DFT results

At the DFT-PBEsol level, Fe6InPb5 [Imm2] shows a density of states within about 0.4 eV of the Fermi level of 0.786 states/eV per atom, a spin polarisation near the Fermi level of -24.29 %, a shear modulus (Hill average) of 46.67 GPa, a Young's modulus (Hill average) of 118.9 GPa, a highest zone-centre vibration of the computed cell of 241.1 cm⁻¹ and a largest spin moment on one atom of 2.222 μB. At the LDA (VWN) level, PtMn [P4/mmm] (+1.6% uniaxial strain along [001], other dimensions held) (remark: doubtful: the run may have ended in a false, metastable or unconverged electronic or spin state) shows a density of states within about 0.4 eV of the Fermi level of 0.622 states/eV per atom and a largest spin moment on one atom of 3.593 μB. In experiments on unstrained PtMn (P4/mmm), the ordered moment is 4.3 μB (powder, for Mn, 295 K, neutron diffraction). According to DFT-PBEsol, Ge₂Si₃C₂ [R3m] has a density of states within about 0.4 eV of the Fermi level of 0.178 states/eV per atom, a shear modulus (Hill average) of 38.77 GPa, a Young's modulus (Hill average) of 104.1 GPa, an elastic constant C11 of 155.7 GPa, an elastic constant C12 of 42.15 GPa and an elastic constant C13 of 99.36 GPa. According to DFT-r2SCAN, In₆P₃Sb₂As [C2/m] has a density of states within about 0.4 eV of the Fermi level of 0.417 states/eV per atom, a highest zone-centre vibration of the computed cell of 243.7 cm⁻¹ and an energy of mixing from In2PSb and In2PAs in the C2/m structure of 6.844 meV/atom. At the r2SCAN+rVV10 level, MnZn₃O₄ [P4̄3m] shows a density of states within about 0.4 eV of the Fermi level of 0.234 states/eV per atom, a spin polarisation near the Fermi level of 99.61 %, a largest spin moment on one atom of 4.145 μB and an energy of mixing from ZnO and MnO in the F-43m structure of -11.47 meV/atom. According to rev-vdW-DF2, HfTiMoPt [I4/mmm] has a density of states within about 0.4 eV of the Fermi level of 0.682 states/eV per atom. According to DFT-HSE06, La₂Ag₆AlGa₃ [P6̄m2] has a density of states within about 0.4 eV of the Fermi level of 0.464 states/eV per atom. According to LAK, Hf₂MoTl [Cmmm] has a density of states within about 0.4 eV of the Fermi level of 0.476 states/eV per atom. At the HISS level, Hf₃ZrZn₂In₂ [I4mm] shows a density of states within about 0.4 eV of the Fermi level of 0.597 states/eV per atom and an energy of mixing from Zr2ZnIn and Hf2ZnIn in the P4/mmm structure of -4.753 meV/atom. According to rVV10, Hf₃Se₂ [I4/mmm] has a density of states within about 0.4 eV of the Fermi level of 0.414 states/eV per atom and a highest zone-centre vibration of the computed cell of 204.1 cm⁻¹. At the HSE12s level, MgZnIn [F4̄3m] shows a density of states within about 0.4 eV of the Fermi level of 0.327 states/eV per atom. According to DFT (LDA), Sr₂Ni₂Si₅Ge [Amm2] has a density of states within about 0.4 eV of the Fermi level of 0.315 states/eV per atom.